Calculated properties

1. orthorhombic Co₂Pd₂Pt₃ [Imm2]: r²SCAN average DOS within approximately ±0.2 eV of the Fermi level 0.793 states/eV per atom, spin polarization near the Fermi level -50.10 %, maximum local spin moment 2.255 Bohr magnetons
2. Pd2MnGa [Fm-3m]: WC average DOS within approximately ±0.2 eV of the Fermi level 0.463 states/eV per atom, mean Fermi velocity ⟨vF⟩ 6.867 10⁵ m/s, spin polarization near the Fermi level -18.65 %, maximum local spin moment 4.155 Bohr magnetons
3. monoclinic ordered Zr₀.₅Ti₀.₅Te₂ [P2/m], +1.2% isotropic strain within the (100) plane: HSE06+D3(BJ) (remark: doubtful: the average over energy may be far from the value at the Fermi level itself, and can even change the other way) average DOS within approximately ±0.2 eV of the Fermi level 0.191 states/eV per atom
4. cubic Ru₃GaC [Pm3̄m], constrained to the Co₃GaC lattice: SOGGA average DOS within approximately ±0.2 eV of the Fermi level 0.738 states/eV per atom, modulus of rigidity (Hill average) 290.1 GPa, VRH Young's modulus 767.7 GPa, single-crystal elastic constant C11 1314 GPa, single-crystal elastic constant C12 429.2 GPa, single-crystal elastic constant C44 217.2 GPa
5. orthorhombic TiCuAl [Imma]: r²SCAN average DOS within approximately ±0.2 eV of the Fermi level 0.481 states/eV per atom, spin polarization near the Fermi level 8.37 %, maximum local spin moment 1.073 Bohr magnetons
6. rhombohedral V₂TiZr₂N₅ [R3m]: PBEsol average DOS within approximately ±0.2 eV of the Fermi level 0.504 states/eV per atom
7. rhombohedral ScBi₂S₄ [R3̄m]: rVV10 average DOS within approximately ±0.2 eV of the Fermi level 0.434 states/eV per atom, single-crystal elastic constant C11 84.29 GPa, single-crystal elastic constant C12 31.74 GPa, single-crystal elastic constant C13 28.28 GPa, single-crystal elastic constant C33 79.69 GPa, single-crystal elastic constant C44 2.86 GPa
8. orthorhombic Mg₃Y₂Co₂ [Cmmm], +3.6% shear, axes [100] and [010]: BEEF-vdW average DOS within approximately ±0.2 eV of the Fermi level 0.754 states/eV per atom, strain energy per atom 2.855 meV atom⁻¹, shear stress τ 1.165 GPa
9. cubic Ba₂NdRuO₆ [Fm3̄m]: PBEsol (remark: doubtful: the run may have ended in a false, metastable or unconverged electronic or spin state) average DOS within approximately ±0.2 eV of the Fermi level 1.038 states/eV per atom, spin polarization near the Fermi level -26.43 %, maximum local spin moment 1.166 Bohr magnetons [lab value: Ba2NdRuO6 (P21/c): ordered moment 2.3 μB (powder, for Nd, 7 K, neutron diffraction)]
10. orthorhombic MnGeSe₃ [Cmcm]: LDA+U average DOS within approximately ±0.2 eV of the Fermi level 0.539 states/eV per atom, spin polarization near the Fermi level 25.36 %, maximum local spin moment 4.096 Bohr magnetons
11. YC2 [C2/c]: HSE12s average DOS within approximately ±0.2 eV of the Fermi level 0.218 states/eV per atom
12. hexagonal Ba₂PtNiSb₂ [P6̄m2]: PBEsol average DOS within approximately ±0.2 eV of the Fermi level 0.925 states/eV per atom, spin polarization near the Fermi level -10.70 %, modulus of rigidity (Hill average) 24.35 GPa, VRH Young's modulus 64.50 GPa, single-crystal elastic constant C11 114.7 GPa, single-crystal elastic constant C12 74.52 GPa
13. tetragonal Sr₂ZrPt₃Sb₄ [P4̄m2], -2.4% isotropic strain within the (001) plane: PBEsol average DOS within approximately ±0.2 eV of the Fermi level 0.456 states/eV per atom, ⟨σ∥⟩ (tension positive) -2.442 GPa
14. tetragonal LaRuCrSi₂ [I4̄m2]: LDA average DOS within approximately ±0.2 eV of the Fermi level 0.516 states/eV per atom, spin polarization near the Fermi level 32.22 %, maximum local spin moment 1.881 Bohr magnetons, magneto-crystalline anisotropy energy per atom (positive values indicate an easy axis) 0.014 meV atom⁻¹, K_MCA (> 0 for an easy axis) 0.130 MJ/m³, orbital magnetic moment μL of the most magnetic species 0.017 Bohr magnetons
15. tetragonal CuGa₂Te₄ [I4̄2m], input cell in Fmm2, No. 42: r2SCAN+SOC average DOS within approximately ±0.2 eV of the Fermi level 0.463 states/eV per atom
16. tetragonal TiNi₂Pd [P4/mmm]: LAK average DOS within approximately ±0.2 eV of the Fermi level 0.385 states/eV per atom, mean Fermi velocity ⟨vF⟩ 2.275 10⁵ m/s